Calculated properties

## YCa2O3 in P-3m1, no. 164
LDA results
D(E) averaged from about 0.2 eV below to about 0.2 eV above EF: 0.175 states/eV per atom

## K2CdSnBr6 in R3
r2SCAN+D3(BJ) results
remark: doubtful: it includes the strain energy of another functional's geometry
E_f: -1.5 eV per atom

## SnMgC2N4 in R-3m, no. 166
PBEsol results
bulk modulus B: 76 GPa

## ordered Ge0.75Si0.25C in P-6m2, no. 187, -1% uniaxial strain along [11-20]
HLE16 results
effective mass of electrons: 0.55 m_e

## AuLaO3 in Pm-3m, no. 221
SevenNet-l3i5 (machine-learned potential) results
V/N: 14 A^3/atom
observed: AuLaO3 (Pbcm): volume = 15.02 Å³/atom (diffraction)

## ZnCa in Pm-3m, no. 221
PBEsol+D3(BJ) results
bulk modulus B: 43 GPa

## Mn3SrO4 in P4/mmm, no. 123
PBEsol results
D(E) averaged from about 0.2 eV below to about 0.2 eV above EF: 0.430 states/eV per atom
largest on-site spin moment: 3.242 μB

## Cu2Pd3Mg in P-3m1, no. 164, +1.5% biaxial strain in the (10-10) plane
PBEsol results
D(E) averaged from about 0.2 eV below to about 0.2 eV above EF: 0.220 states/eV per atom
energy relative to the unstrained structure: 4.289 meV per atom
direction-averaged in-plane stress σip (positive for tension): 3.340 GPa

## Al2HfF8 in C2/m, no. 12, +2% biaxial strain in the (010) plane
DD-PBE0 results
calculated bandgap energy: 5.9 eV

## Zn4Mg2Se5Te in Cm, no. 8, -1% biaxial strain in the (100) plane
HSE06 results
V/N: 25 A^3/atom

## KSbF6 in Fm-3m, no. 225
PBEsol results
bulk modulus B: 16 GPa

## Zn3SeTe2 in C222, no. 21
HSE06 results
calculated bandgap energy: 1.3 eV